Computed values

Ga2AlNP2 (I-4m2)
functional: revPBE0
calculated E_gap: 2.3 eV

rhombohedral ZnInAsTe (R3m)
functional: WC
remark: doubtful: the gap is so narrow that the bands may be crossed or inverted
calculated E_gap: 0.1 eV

orthorhombic RbCu2VS4 (Ama2), +4.5% shear strain between [100] and [010]
functional: r²SCAN-L
calculated E_gap: 1.2 eV
experiment: unstrained RbCu2VS4 (Ama2): band gap 1.45 eV (optical measurement)

tetragonal SrCaZnN2 (I4mm)
functional: HSE06
calculated E_gap: 1.7 eV

R-Nb2O5 (C2/m), -3% uniaxial strain along [001]
functional: r²SCAN+D3(BJ)-ATM
calculated E_gap: 2.4 eV
experiment: unstrained Nb2O5 (amorphous): band gap 3.4 eV

trigonal NbTi3Sb2P2 (P3m1)
functional: PBEsol
calculated E_gap: 0.0 eV

trigonal SnSe (tin monoselenide) (P3m1)
functional: HSE06
remark: doubtful
calculated E_gap: 0.5 eV
experiment: SnSe (orthorhombic Pnma layered): band gap 0.94 eV (powder, 300 K, diffuse reflectance)

tetragonal Na2MnSnS4 (I-4), +2% biaxial strain in the (001) plane
functional: PBEsol+DMFT
calculated E_gap: 2.3 eV
experiment: unstrained NaSn0.5Mn0.5S2 (alloy, trigonal, R-3m): band gap 0.7 eV

monoclinic BaBi2O4 (C2/m), -1.2% biaxial strain in the (100) plane
functional: HSE06+D3(BJ)
calculated E_gap: 3.7 eV

rhombohedral B2PBi (R3m)
functional: PBEsol
calculated E_gap: 0.0 eV

Ca2Rh (I4/mcm)
functional: BEEF-vdW
calculated E_gap: 0.0 eV

tetragonal V3Se2 (I4/mmm)
functional: HSE06+D3(BJ)
calculated E_gap: 0.0 eV

cubic Rb2CdZnF6 (Fm-3m)
functional: CAM-B3LYP
calculated E_gap: 8.8 eV

cubic Rb2KIrBr6 (Fm-3m)
functional: rev-vdW-DF2
calculated E_gap: 1.5 eV

tetragonal Rb2NaLiS2 (P-4m2)
functional: PBEsol
calculated E_gap: 2.6 eV

trigonal Pt3TeS2Se3 (P3m1)
functional: LDA (VWN)
calculated E_gap: 0.0 eV

monoclinic SrGaTaSe5 (C2/c)
functional: HSE06
calculated E_gap: 0.3 eV

orthorhombic MgAuAl (Cmcm)
functional: optB88-vdW
calculated E_gap: 0.0 eV

hexagonal Cd2MnS3 (P6_3mc), +3% biaxial strain in the (11-20) plane
functional: HSE06
remark: not the ground state
calculated E_gap: 1.7 eV

tetragonal CsMg4PAs2 (P4/mmm), +2% biaxial strain in the (100) plane
functional: HSE06
calculated E_gap: 2.0 eV

tetragonal Na2GeN2 (I4/mmm), +0.75% biaxial strain in the (100) plane
functional: HSE06
calculated E_gap: 1.4 eV

rhombohedral AuCoO2 (R-3m)
functional: GAM
remark: doubtful: the gap is so narrow that the bands may be crossed or inverted
calculated E_gap: 0.1 eV

tetragonal BeZnTe2 (P-4m2), +0.75% uniaxial strain along [001]
functional: WC
calculated E_gap: 1.6 eV

cubic PbSe2 (lead diselenide) (Pa-3), +2.4% biaxial strain in the (111) plane, other dimensions held
functional: HSE06
calculated E_gap: 1.1 eV